[r2SCAN] K6Ti2O7 (space group P21/c): cell volume per atom = 19.1 Å3/atom [experimental value: volume = 19.16 Å³/atom (diffraction)]
[r2SCAN] wallisite (TlPbCuAs₂S₅): cell volume per atom = 24.2 Å3/atom
[r2SCAN] hexagonal zirconium monophosphide (space group P6₃/mmc, No. 194): cell volume per atom = 18.7 Å3/atom [experimental value: ZrP (Fm-3m): volume = 18.30 Å³/atom (diffraction)]
[r2SCAN+rVV10] LiCdBO₃ (lithium cadmium borate) (space group P1̄, No. 2): cell volume per atom = 10.8 Å3/atom [experimental value: volume = 10.99 Å³/atom (diffraction)]
[r2SCAN] Cu₂HgGeSe₃S (space group Cm, No. 8): cell volume per atom = 22.4 Å3/atom
[r2SCAN] Nb₅Ga₂Sb (space group I4/mcm, No. 140): cell volume per atom = 17.7 Å3/atom
[r2SCAN] La₄PtSi₅O₁₈ (space group P1, No. 1): cell volume per atom = 14.1 Å3/atom
[r2SCAN] YAu₃ (space group Pmmn, No. 59): cell volume per atom = 19.8 Å3/atom
[r2SCAN] zinc silicate phase II: cell volume per atom = 11.3 Å3/atom [experimental value: Zn2SiO4 (R-3): volume = 12.52 Å³/atom (diffraction)]
[r2SCAN+rVV10] MoSb₂Se (space group P2₁/c, No. 14): cell volume per atom = 24.8 Å3/atom
[r2SCAN] Ca₂RuZn₃ (space group R3̄m, No. 166): cell volume per atom = 18.6 Å3/atom
[r2SCAN] Pr₂Cu₂Cd (space group C2/m, No. 12): cell volume per atom = 23.4 Å3/atom